Compound	Symmetry	Functional	Result	expt.
ZnCrSe2	I-42d	DFT (r2SCAN)	crystal density 4.86 g/cc; decomposition energy ΔEd (compound minus competing phases) 150 meV atom⁻¹; cohesive energy of the solid 3.14 eV/atom; DOS at the Fermi level 0.37 per eV per atom	-
TlCoO3	Pnma	DFT (r2SCAN)	calculated band gap Eg 0.6 eV	-
Sr4Ta2O9	P321	DFT (r2SCAN)	formation energy from the elements -3.3 eV/atom	-
Th12Co6Zn	Im-3	DFT (r2SCAN)	net spin moment 0.0 μ_B/atom	-
Rb2BaMgBr6	Fm-3m	DD-RSH-CAM with spin-orbit coupling	calculated DD-RSH-CAM Eg(min. direct) − Eg(fundamental) 0.00 eV	-
YPoCl	Pmmn	r2SCAN+rVV10	calculated offset of the lowest direct gap above the band gap Eg in a free-standing single layer 0.52 eV; ionisation energy of a free-standing layer 5.11 eV; work function difference ΔΦ between the two faces of a free-standing layer 0.00 eV; calculated Eg(monolayer) − Eg(bulk) 0.09 eV; 2D magnetization M2D of a freestanding layer 0 μB per nm²	-
BaBiO2Br	Cmmm	r2SCAN+rVV10	cell volume per atom 23 Å³ per atom	-
Lu2ZnTiO6	R3	DFT (r2SCAN)	crystal density 7.73 g/cc; cohesive energy of the solid 6.33 eV/atom	-
Ta2Si (ditantalum silicide)	P4/nmm	DFT (PBE)	calculated band gap Eg 0.0 eV	Ta2Si (I4/mcm): band gap = 0 eV (metallic, no gap)
Tl3Mo2Cl9	R3m	r2SCAN+rVV10	calculated minimum direct band gap 2.25 eV	-
NiCo2O4	Imma	a Pourbaix diagram (r2SCAN+U, with tabulated energies of ions and oxides)	Pilling–Bedworth ratio for the O-containing solids formed at the material's least stable point from 0.6 to 1.5 V at pH 14 0.0	-
CaLa4Sb4Te	I4/mmm	DFT (r2SCAN)	calculated band gap Eg 0.0 eV	-